{"compound": "NbCl2I2", "space_group": "Immm", "method": "rev-vdW-DF2", "volume [Å³/atom]": 29.8}
{"compound": "β-TiBr3", "space_group": "P63/mcm", "method": "LDA", "volume [Å³/atom]": 24.4, "observed": "TiBr3 (R-3): volume 28.21 Å³/atom (diffraction)"}
{"compound": "Sr2NbSnO6", "space_group": "P4/mmm", "system": "at 2 GPa", "method": "PET-MAD-S 1.6 (machine-learned potential)", "volume [Å³/atom]": 13.2}
{"compound": "SnO2 (stannic oxide)", "space_group": "R32", "method": "MACE-MPA-0 (machine-learned potential)", "volume [Å³/atom]": 26.8, "observed": "SnO2 (P42/mnm): volume 11.97 Å³/atom (diffraction)"}
{"compound": "YScCo2Ga10", "space_group": "Pmmm", "method": "PET-OMat-S (machine-learned potential)", "volume [Å³/atom]": 16.9}
{"compound": "1T-tin(IV) sulfide", "system": "-0.8% biaxial strain in the (0001) plane", "method": "PBE+D3(BJ)", "volume [Å³/atom]": 22.3}
{"compound": "Hf3P2Se2S", "space_group": "Amm2", "system": "at 4.5 GPa", "method": "PET-OMat-S (machine-learned potential)", "volume [Å³/atom]": 19.6}
{"compound": "TaNbW2C2N2", "space_group": "Pmm2", "system": "+1.5% biaxial strain in the (001) plane", "method": "PBEsol", "volume [Å³/atom]": 10.7}
{"compound": "rock-salt ZrN", "space_group": "Fm-3m", "system": "-3% biaxial strain in the (001) plane", "method": "MACE-MPA-0 (machine-learned potential)", "volume [Å³/atom]": 11.7, "observed": "unstrained ZrN (Fm-3m): volume 11.99 Å³/atom (diffraction)"}
{"compound": "VFe2Sn", "space_group": "I4/mmm", "method": "SevenNet-l3i5 (machine-learned potential)", "remark": "doubtful", "volume [Å³/atom]": 13.4, "observed": "VFe2Sn (Fm-3m): volume 13.23 Å³/atom (diffraction)"}
{"compound": "ScAlO3 (scandium aluminate)", "space_group": "R32", "system": "-1% biaxial strain in the (0001) plane", "method": "PET-OMAD-S+D3(BJ) (machine-learned potential)", "volume [Å³/atom]": 9.8, "observed": "unstrained ScAlO3 (Pnma): volume 9.30 Å³/atom (293 K, diffraction)"}
{"compound": "MgCNi3", "space_group": "Pm-3m", "system": "at 12 GPa", "method": "SevenNet-0 (machine-learned potential)", "volume [Å³/atom]": 10.4}
{"compound": "Sr2ZrSnO6", "space_group": "Amm2", "method": "PBEsol", "volume [Å³/atom]": 13.8}
{"compound": "AgO4I", "space_group": "I-42m", "method": "MACE-MPA-0+D3(BJ) (machine-learned potential)", "volume [Å³/atom]": 16.4, "observed": "AgO4I (I41/a): volume 14.51 Å³/atom (diffraction)"}
{"compound": "CABB double perovskite", "system": "-1.6% biaxial strain in the (001) plane", "method": "PBEsol", "volume [Å³/atom]": 34.3}
{"compound": "In4GaAlP6", "space_group": "Cm", "method": "PBEsol", "volume [Å³/atom]": 23.5}
{"compound": "Ta2Se5", "space_group": "Cmmm", "method": "MACE-MPA-0 (machine-learned potential)", "volume [Å³/atom]": 28.2}
{"compound": "wurtzite indium(III) phosphide", "space_group": "P6_3mc", "method": "GFN1-xTB (tight binding)", "volume [Å³/atom]": 26.7, "observed": "InP (F-43m): volume 25.03 Å³/atom (diffraction)"}
{"compound": "Al3B5N8", "space_group": "P3m1", "system": "at 2 GPa", "method": "LDA", "volume [Å³/atom]": 9.0}
{"compound": "ilmenite-type manganese metagermanate", "system": "-2.4% uniaxial strain along [0001]", "method": "PBEsol", "volume [Å³/atom]": 10.3, "observed": "unstrained MnGeO3 (Pbca): volume 12.07 Å³/atom (diffraction)"}
{"compound": "rutile tungsten dioxide", "method": "PBEsol", "volume [Å³/atom]": 10.9, "observed": "WO2 (P21/c): volume 11.09 Å³/atom (diffraction)"}
{"compound": "Ni5Ge3", "space_group": "C2/c", "system": "at 20 GPa", "method": "PET-OMAD-S (machine-learned potential)", "volume [Å³/atom]": 10.9}
{"compound": "BiRuO3", "space_group": "R3c", "system": "-1.5% uniaxial strain along [0001]", "method": "PBEsol", "volume [Å³/atom]": 11.7}
{"compound": "PtPdSi2", "space_group": "Pmc21", "method": "MACE-MPA-0 (machine-learned potential)", "volume [Å³/atom]": 15.0}